{"compound": "MgSiO3", "space_group": "Cm", "method": "PBE", "computed minimum direct band gap [eV]": 1.367, "observed": "MgSiO3 (enstatite, Pbca): band gap 8.8 eV (300 K, normal-incidence specular reflectance)"}
{"compound": "ordered Sn₀.₂₅Ge₀.₇₅Te", "space_group": "C2/m", "system": "ε_[100] = -2.4%, uniaxial", "method": "PBE0", "remark": "doubtful: the k-points may have missed a band edge, or a crossing of bands", "computed minimum direct band gap [eV]": 0.502}
{"compound": "calcium tin zinc oxide CaSnZnO₃", "space_group": "P4mm", "system": "under an applied pressure of 4 GPa", "method": "rev-vdW-DF2", "computed minimum direct band gap [eV]": 0.613}
{"compound": "hexagonal BN", "system": "biaxially strained by +1% in the (0001) plane", "method": "rev-vdW-DF2", "computed minimum direct band gap [eV]": 3.445, "observed": "BN (hexagonal (h-BN), P63/mmc): smallest direct gap 6.4 eV (film, 300 K, photocurrent spectroscopy)"}
{"compound": "LiAg3Al4O8", "space_group": "C2", "method": "PBEsol", "computed minimum direct band gap [eV]": 1.402}
{"compound": "LiInO2", "space_group": "I41/amd", "system": "-1.5% biaxial strain in the (001) plane", "method": "PBEsol+D3(BJ)", "computed minimum direct band gap [eV]": 2.543}
{"compound": "ordered MgGe₀.₅Si₀.₅O₃", "space_group": "R3", "method": "HSE06@PBE", "computed minimum direct band gap [eV]": 6.807}
{"compound": "wurtzite InP", "space_group": "P6₃mc", "method": "PBE", "computed minimum direct band gap [eV]": 0.505, "observed": "InP (P63mc): band gap 1.42 eV (nanostructure, 300 K, photoluminescence)"}